Computed values

At the PBE level, Sn₂PbBaO₆ (space group P4/mmm) (remark: without LO-TO splitting) shows an ω_max(Γ) of 681 cm^-1.

At the SevenNet-0 (machine-learned potential) level, InIrK (space group F4̄3m) (remark: without LO-TO splitting) shows an ω_max(Γ) of 169 cm^-1.

According to MS2, Al2PAs (space group P-4m2) (remark: without LO-TO splitting) has an ω_max(Γ) of 429 cm^-1.

At the MEAM (force field) level, Ni₂CoFe (space group Pmm2) (remark: without LO-TO splitting) shows an ω_max(Γ) of 305 cm^-1.

At the r2SCAN level, Ga₃PAsSb (space group Imm2) (remark: without LO-TO splitting) shows an ω_max(Γ) of 339 cm^-1.

At the PET-OMat-S (machine-learned potential) level, VMoCo₂As₄ (space group P6̄m2) (remark: without LO-TO splitting) shows an ω_max(Γ) of 296 cm^-1.

At the non-SCC DFTB (tight binding) level, SiC (space group Amm2) (+3% biaxial strain parallel to (001)) (remark: without LO-TO splitting) shows an ω_max(Γ) of 889 cm^-1. Measurements on unstrained SiC (3C (zinc blende), F-43m) find a highest zone-centre phonon of 797.5 cm⁻¹ (292 K, FTIR reflectance).

According to PET-OMat-S (machine-learned potential), Mo₂Ta (space group I4/mmm) (remark: without LO-TO splitting) has an ω_max(Γ) of 265 cm^-1.

According to LDA, delafossite InAgO₂ (remark: without LO-TO splitting) has an ω_max(Γ) of 627 cm^-1. When it is measured, the highest zone-centre phonon is 614 cm⁻¹ (3-layer polytype, powder, Raman).

According to PBEsol, ZrTeO₄ (space group Cmmm) (remark: without LO-TO splitting) has an ω_max(Γ) of 680 cm^-1.

According to PET-OMAD-S (machine-learned potential), ordered Mg₀.₇₅Zn₀.₂₅O (space group Pm3̄m) (applied [001]–[110] shear of +2.4%) (remark: without LO-TO splitting) has an ω_max(Γ) of 524 cm^-1.

According to PBE, ordered Sn₀.₁Si₀.₉ (space group I4̄m2) (remark: without LO-TO splitting) has an ω_max(Γ) of 484 cm^-1.

At the PET-OMat-S (machine-learned potential) level, CoSb₂O₄ (space group P4₂/mbc) (remark: without LO-TO splitting) shows an ω_max(Γ) of 698 cm^-1.

At the GFN1-xTB (tight binding) level, BAs (space group P6₃/mmc) (-0.5% biaxial strain parallel to (0001)) (remark: without LO-TO splitting) shows an ω_max(Γ) of 877 cm^-1. In the lab, unstrained BAs (zinc blende, F-43m) shows a highest zone-centre phonon of 698 cm⁻¹ (single crystal, 294 K, Raman spectroscopy).

At the PET-OMat-S (machine-learned potential) level, ordered AlP₀.₂₅Sb₀.₇₅ (space group Pmm2) (+1% biaxial strain parallel to (001)) (remark: without LO-TO splitting) shows an ω_max(Γ) of 380 cm^-1.

According to PBEsol, BiAs (space group R3m) (remark: without LO-TO splitting) has an ω_max(Γ) of 142 cm^-1.